{"compound": "SbB7N8", "space_group": "P-6m2", "method": "PBE+D3(BJ)", "E_f [eV per atom]": 0.36}
{"compound": "eta2-AlCu", "space_group": "#12", "system": "+1.5% uniaxial deformation along [001]", "method": "DFT (r2SCAN)", "cell volume per atom [Å3/atom]": 13.8, "experiment": "unstrained AlCu (C2/m): volume = 14.03 Å³/atom (diffraction)"}
{"compound": "Sn₃Si₅", "space_group": "#160", "method": "MACE-MPA-0 (machine-learned potential)", "lowest q = 0 optical phonon frequency ν_opt (minus sign if imaginary) [cm-1]": 46.60}
{"compound": "α-manganese monotelluride", "space_group": "#194", "system": "-1.5% uniaxial deformation along [0001]", "method": "DFT (PBE)", "cell length a [angstrom]": 4.119, "cell parameter along the c axis [angstrom]": 6.349, "volumetric mass density [g/cc]": 6.499, "mean nearest-neighbor separation [angstrom]": 2.859, "d_min(Mn–first shell) [angstrom]": 2.859, "longest Mn bond length in the first coordination shell [angstrom]": 3.175, "experiment": "unstrained MnTe (hexagonal, P63/mmc): density = 6 g/cm³ (298 K); unstrained MnTe (α, NiAs type, P63/mmc): a = 4.143 Å (293 K)"}
{"compound": "GaIn₂As₃", "space_group": "#63", "system": "under 3 GPa", "method": "DFT (PBEsol)", "cell volume per atom [Å3/atom]": 23.9}
{"compound": "Pb2TeO5", "space_group": "C2/m", "method": "DFT (PBEsol)", "calculated smallest valence-to-conduction band gap at the same k-point [eV]": 1.437}
{"compound": "CaMgZn₄As₄", "space_group": "#10", "system": "(001) in-plane biaxial strain of -3.6%", "method": "DFT (PBEsol)", "remark": "without LO-TO splitting", "highest optical phonon frequency at Γ [cm-1]": 248}
{"compound": "In₄S₃Se₃", "space_group": "#10", "system": "(001) in-plane biaxial strain of +1.5%", "method": "PBE+D3(BJ)", "remark": "doubtful: the gap is so narrow that the bands may be crossed or inverted", "calculated VBM–CBM gap [eV]": 0.03}
{"compound": "MoO₃ (molybdic anhydride)", "system": "2D form, in-plane uniaxial ε = +1%, ⊥ shortest lattice translation", "method": "DFT (PBE)", "cell length a [angstrom]": 3.675, "lattice parameter b [angstrom]": 3.969, "mean nearest-neighbor separation [angstrom]": 1.765, "vertical height h between the lowest and highest atoms [angstrom]": 6.361, "d_min(Mo–first shell) [angstrom]": 1.680, "transverse in-plane strain ε_trans [%]": -0.126}
{"compound": "L12 Ag₃In", "method": "DFT (PBE)", "remark": "without LO-TO splitting", "highest optical phonon frequency at Γ [cm-1]": 140}
{"compound": "La₂Au₂GeSn", "space_group": "#156", "method": "PET-MAD-S 1.6 (machine-learned potential)", "VRH shear modulus G [GPa]": 30.71, "polycrystalline Young's modulus (Hill) [GPa]": 79.94, "C11 [GPa]": 124.3, "C12 [GPa]": 59.53, "C13 [GPa]": 48.16, "C33 [GPa]": 72.53}
{"compound": "NiPt₃Si₄", "space_group": "#6", "system": "(100) in-plane biaxial strain of +2%", "method": "vdW-DF-C09", "DOS within ~0.2 eV of EF [states/eV per atom]": 0.307}
{"compound": "Cs₂NaLaCl₆ (cesium sodium lanthanum chloride)", "space_group": "#123", "system": "under 6 GPa", "method": "DFT (r2SCAN)", "volumetric strain [%]": -16.54}
{"compound": "PbAl₂HfO₆", "space_group": "#123", "method": "MACE-MPA-0 (machine-learned potential)", "bulk modulus [GPa]": 170}
{"compound": "Ga₂CO", "space_group": "#187", "method": "DFT (LDA)", "cell volume per atom [Å3/atom]": 11.3}
{"compound": "PbFe₂ZrO₆", "space_group": "#146", "system": "+1% uniaxial deformation along [0001]", "method": "SevenNet-0 (machine-learned potential)", "cell volume per atom [Å3/atom]": 12.6}
{"compound": "delta-hafnium(III) nitride", "system": "(001)-plane biaxial strain: -2.4%, cell clamped out of plane", "method": "PET-OMat-S (machine-learned potential)", "remark": "without LO-TO splitting", "highest optical phonon frequency at Γ [cm-1]": 545}
{"compound": "WMo₂Si₆", "space_group": "#21", "system": "uniaxial strain ∥ [010]: -4.5%, transverse dimensions constant", "method": "DFT (PBEsol)", "mean nearest-neighbor separation [angstrom]": 2.513, "d_min(Mo–first shell) [angstrom]": 2.516, "longest Mo bond length in the first coordination shell [angstrom]": 2.637}
{"compound": "rock-salt ZrN", "space_group": "Fm-3m", "system": "+3% biaxial strain in the (001) plane, other dimensions held", "method": "DFT (LDA)", "DOS within ~0.2 eV of EF [states/eV per atom]": 0.335, "average Fermi velocity [10⁵ m/s]": 10.01, "strain energy per atom [meV/atom]": 43.63, "mean biaxial stress (tension positive) [GPa]": 18.39}
{"compound": "Pb₃Ti₂SnO₉", "space_group": "#99", "system": "(001) in-plane biaxial strain of -1.6%", "method": "DFT (PBEsol)", "calculated VBM–CBM gap [eV]": 1.61}
{"compound": "SnSi₄C₅", "space_group": "#160", "system": "+2.25% shear, axes [1-100] and [0001]", "method": "GFN1-xTB (tight binding)", "calculated VBM–CBM gap [eV]": 1.77}
{"compound": "TaMoW₂", "space_group": "#216", "method": "DFT (r2SCAN)", "lowest q = 0 optical phonon frequency ν_opt (minus sign if imaginary) [cm-1]": 171.5}
{"compound": "TiW", "space_group": "#11", "system": "(001)-plane biaxial strain: +1.5%, cell clamped out of plane", "method": "EAM (force field)", "remark": "without LO-TO splitting", "highest optical phonon frequency at Γ [cm-1]": 290}
{"compound": "VSnS4", "system": "sheet, +1% uniaxial strain in its plane, at right angles to a shortest lattice vector", "method": "DFT (PBE)", "calculated VBM–CBM gap [eV]": 0.00}
{"compound": "ZrTiSi4", "space_group": "Amm2", "system": "-1% uniaxial strain along [010]", "method": "DFT (PBEsol)", "cell volume per atom [Å3/atom]": 15.2}
{"compound": "Sr₃HfZr₂O₉", "space_group": "#123", "system": "-1% uniaxial deformation along [001]", "method": "rev-vdW-DF2", "remark": "doubtful", "harmonic average of the effective mass of holes over crystal directions [m₀]": 1.211}
{"compound": "rutile-type calcium dibromide", "space_group": "#136", "method": "DFT (r2SCAN)", "harmonic average of the effective mass of holes over crystal directions [m₀]": 1.677, "melting point [K]": 908.7, "experiment": "melting point = 1015 K (CRC Handbook value)"}
{"compound": "HfNb2O6", "space_group": "C2", "system": "on the lattice of HfTi2O6", "method": "DFT (PBE)", "DOS within ~0.2 eV of EF [states/eV per atom]": 0.620}
{"compound": "Al₄N₃P", "space_group": "#187", "method": "HSE06@PBE", "calculated VBM–CBM gap [eV]": 1.94}
{"compound": "SnSSe", "space_group": "#8", "system": "(001) in-plane biaxial strain of +1.6%", "method": "PET-OMat-S+D3(BJ) (machine-learned potential)", "strain energy per atom [meV/atom]": 3.925, "mean biaxial stress (tension positive) [GPa]": 1.525}
{"compound": "ScBCO", "system": "2D form", "method": "HSE03", "calculated smallest valence-to-conduction band gap at the same k-point [eV]": 1.001}
{"compound": "TiVO4", "space_group": "Cmmm", "method": "DFT (PBEsol)", "total magnetic moment per atom [μB per atom]": 0.17}